Formula, Space group, Theory, Remark, Result, measured
magnesium thioaluminate (MgAl2S4), No. 166, rev-vdW-DF2, -, formation energy -1.33 eV/atom, -
2H-niobium diselenide, -, r2SCAN+D3(BJ), doubtful: a label or description may not fit the structure that was computed, volume 22.2 Å³/atom, volume 21.44 Å³/atom (diffraction)